{"compound": "Y2TaBiO8", "space_group": "I-4m2", "method": "r²SCAN", "volume per atom [A^3/atom]": 15.1}
{"compound": "SrAgBiSe3", "space_group": "P21/m", "system": "(010) facet, 8.4 Å thick film", "method": "r²SCAN", "CBM depth below vacuum [eV]": 3.78}
{"compound": "PdSeO3", "space_group": "C2/m", "method": "rVV10", "unit-cell parameter a [Å]": 7.436, "b-axis lattice constant [Å]": 7.054, "lattice parameter c [Å]": 6.913, "density [g/cm3]": 5.068, "nearest-neighbor distance averaged over all atoms [Å]": 1.812, "interaxial angle β in the conventional cell [deg]": 122.5, "measured": "a = 6.788, b = 7.03, c = 7.008 Å (single crystal, single-crystal X-ray diffraction, on the paper's own axes)"}
{"compound": "Pd2CuSn", "space_group": "P4/mmm", "system": "neutral Pd-on-Sn antisite, 32-atom cell", "method": "vdW-DF-cx", "electronic density of states near the Fermi level (within about 0.4 eV) [states/eV per atom]": 0.343}